{"compound": "AsCuSeTe", "space_group": "R3m", "method": "PET-MAD-S 1.6 (machine-learned potential)", "average volume per atom [Å3/atom]": 26.0}
{"compound": "S₃Si", "space_group": "P2₁/m", "system": "pressurized to 1.5 GPa", "method": "rev-vdW-DF2", "average volume per atom [Å3/atom]": 17.4}
{"compound": "Nb₁₁W", "space_group": "Cmmm", "method": "GFN1-xTB (tight binding)", "average volume per atom [Å3/atom]": 18.7}
{"compound": "Ge₂SSe₂Sn", "space_group": "C2", "system": "ordering with C2 symmetry, 50% of pairs unlike", "method": "PBEsol", "remark": "doubtful: it relaxed to a cell whose proportions differ from the given one's by over 8%", "average volume per atom [Å3/atom]": 22.5}
{"compound": "Be₄Hg₃S₃Te₄", "space_group": "R3m", "method": "PET-OMat-S (machine-learned potential)", "average volume per atom [Å3/atom]": 24.0}
{"compound": "GaIn₂N₅Sc₂", "space_group": "R3m", "method": "PBEsol", "average volume per atom [Å3/atom]": 11.4}
{"compound": "NaSbS2", "space_group": "C2/c", "method": "HSE06", "average volume per atom [Å3/atom]": 24.5, "experiment": "NaSbS2 (P-1): volume = 23.95 Å³/atom (diffraction)"}
{"compound": "NaO₂Ta", "space_group": "R3m", "method": "LDA", "average volume per atom [Å3/atom]": 10.6}